- orthorhombic NaSi3As3 (Cmc21): r²SCAN+rVV10 calculated band gap 1.1 eV
- orthorhombic BeLiNaF4 (Pnma): r2SCAN calculated band gap 8.6 eV
- chalcopyrite In0.5Al0.5As: r²SCANh calculated band gap 1.8 eV
- alpha-SnS (Pnma): HSE06 calculated band gap 1.2 eV; vs experiment: band gap = 1.06 eV (single crystal, XPS and inverse photoemission)
- Ag2GeO3 (P212121): HSE06 calculated band gap 1.3 eV; vs experiment: Ag2GeO3 (phase not stated): band gap = 1.8 eV
- orthorhombic MgSeO4 (Imma): HSEsol calculated band gap 5.2 eV
- orthorhombic GaY2SbO7 (Imma): HSE06 calculated band gap 4.3 eV
- tetragonal MnLa2BaSeS4 (I4/mcm): HSE06 calculated band gap 2.1 eV
- monoclinic MoNb2O8 (P21/c): DD-r²SCANH with spin-orbit coupling calculated band gap 1.6 eV
- Nd(NO3)(OH)2 (P-1): HSE06 (remark: 4f levels left out) calculated band gap 5.4 eV
- Na3BiSe3 (I-43m): DD-r²SCANH with spin-orbit coupling calculated band gap 2.6 eV
- GaHf2TaO8 (I-42m): HSE06 calculated band gap 5.2 eV
- BaEuF4 (P21/m): HSE06 calculated band gap 3.4 eV
- MgBe2S3 (Cmc21): HSE06 calculated band gap 5.1 eV
- orthorhombic CaTeO3 (Pnma): G0W0 with spin-orbit coupling calculated band gap 5.6 eV
- Li5SiSb4 (C2/m): r2SCAN calculated band gap 0.0 eV